According to HSE06@PBE, Ga3AlN4 [Cm] (-3% biaxial strain in the (010) plane, other dimensions held) has a calculated smallest direct gap of 3.959 eV. In the lab, Ga3AlN4 (alloy, P63mc) shows a band gap of 3.95 eV (film, 106 nm, 300 K, spectroscopic ellipsometry). At the GW (G0W0@PBE) level, Ge4SSe3 [Pm] (at 6 GPa) shows a calculated smallest direct gap of 0.902 eV. According to DFT-PBEsol, Ba1 S2 [C2/c, No. 15] has a calculated smallest direct gap of 1.537 eV. At the DFT-PBE level, ordered Sc0.75Al0.25N [Pm-3m, No. 221] shows a calculated smallest direct gap of 0.441 eV. According to GW (G0W0@PBE), rock-salt NaBr [Fm-3m] (+4.5% biaxial strain in the (001) plane) has a calculated smallest direct gap of 6.338 eV. When unstrained NaBr (Fm-3m) is measured, the band gap is 7.4 eV. At the r2SCAN+rVV10 level, Ge1 Hf3 O8 [Immm, No. 71] shows a calculated smallest direct gap of 2.817 eV. According to DFT-PBEsol, ZnSiN2 [R3m] (+3% biaxial strain in the (10-10) plane, other dimensions held) has a calculated smallest direct gap of 0.391 eV. According to HSE06@PBE, Cl1 Ga1 Li1 N1 [R3m, No. 160] (on the lattice of LiInNCl) has a calculated smallest direct gap of 1.796 eV. According to PBE0@PBE, ordered K0.5Na0.5LiSe [P4mm, No. 99] (-1% biaxial strain in the (001) plane) has a calculated smallest direct gap of 3.724 eV. At the DFT-PBE level, ordered Zr0.5Hf0.25Ti0.25O2 [P1, No. 1] (-0.5% biaxial strain in the (100) plane) shows a calculated smallest direct gap of 3.022 eV. According to vdW-DF-C09, Cd1 Sb2 [Pna2_1, No. 33] has a calculated smallest direct gap of 0.657 eV. At the HSE06@PBE level, Al1 Cl8 Mg2 Tl1 [Cmmm, No. 65] (at 0.5 GPa) shows a calculated smallest direct gap of 3.695 eV.